MnF3 (manganese(III) fluoride) (#225) | r2SCAN+U | E_f: -2.8 eV atom⁻¹; vs observed: MnF3 (C2/c): formation enthalpy = -261 kcal/mol (298.15 K)
Sr3CaTa2O9 (#164) | r2SCANh | cell volume per atom: 14 A^3/atom
MoH2S2 (#187) | r2SCAN+rVV10 | magnetic moment: 0.0 μ_B/atom
Lu2SbSe3I3 (#8), gap: HSE06, wavelength: 589, thickness: 500 | an independent-particle absorption spectrum (r2SCAN, shifted to HSE06's gap) | calculated absorption onset offset E_onset − E_g: 0.20 eV | spread in the absorption edge across light polarizations: 0.12 eV | α(589 nm): 0.00 per μm | maximum theoretical power conversion efficiency (PCE) of a solar absorber layer 500 nm thick: 6.8 % | index of refraction at 589 nm: 2.93 | birefringence (λ = 589 nm): 0.207
full-Heusler MnCoGa2 | r²SCAN | magnetic moment: 1.1 μ_B/atom; vs observed: saturation moment per atom = 0.335 μB (5 K, magnetometry)
ZnNiMnF6 (P42nm) | r2SCAN+U | crystallographic density D_x: 4.53 g/cm^3 | formation energy with respect to competing phases: 4 meV per atom
AgBiSnSe3 (#156) | HSEsol | calculated smallest direct band-gap energy E_g,dir: 0.57 eV | crystallographic density D_x: 7.48 g/cm^3 | formation energy with respect to competing phases: 25 meV per atom
ordered BeI1.5Cl0.5 (#5) | r2SCAN+rVV10 | cell volume per atom: 30 A^3/atom
BeMnTiO4 (#74) | r2SCAN+U | magnetic moment: 0.0 μ_B/atom
Fe3ZnC (#166) | r²SCAN | cell volume per atom: 11 A^3/atom
RbNa2Au3Bi2 (#166) | r2SCAN+rVV10 | E_f: -0.4 eV atom⁻¹
Y2TiWO8 (#82) | r2SCANh | E_f: -3.3 eV atom⁻¹
Ba4MnNbO9 (#3) | r2SCAN+U | largest local moment: 2.55 μB | volume magnetization μ_0M: 0.00 T | E(lowest non-FM order) − E(FM): -10 meV per magnetic atom
Tl2NiMnO6 (#148) | r2SCAN+U | largest local moment: 2.76 μB | volume magnetization μ_0M: 0.53 T
Gd2Ge2WSiO12 (#149) | r2SCAN+U | E_f: -2.7 eV atom⁻¹
Li4Ni3GaGe2 (#160), compare: mixture | LDA against the same mixture | formation energy with respect to competing phases (LDA): 17 meV per atom